[DFT-LDA] tetragonal TlInClBr (P4mm), uniaxial strain ∥ [001]: +2%: volume = 27 Å³ per atom
[rev-vdW-DF2] tetragonal MgGeO2 (P4mm): volume = 15 Å³ per atom
[PBE+D3(BJ)] monoclinic TiSnTe4 (P2/m), uniaxial strain ∥ [010]: -1%: volume = 28 Å³ per atom
[MACE-MPA-0 (machine-learned potential)] WIn2B2 (Imm2): volume = 15 Å³ per atom
[r2SCAN meta-GGA] δ-NbN: volume = 11 Å³ per atom [observed: volume = 10.52 Å³/atom (diffraction)]
[MACE-MPA-0 (machine-learned potential)] trigonal W3Re7 (P3m1): volume = 15 Å³ per atom
[optB88-vdW] Ba2Bi2Te5 (P-3m1): volume = 41 Å³ per atom
[RPBE] B1 HfN: volume = 12 Å³ per atom [observed: volume = 11.53 Å³/atom (diffraction)]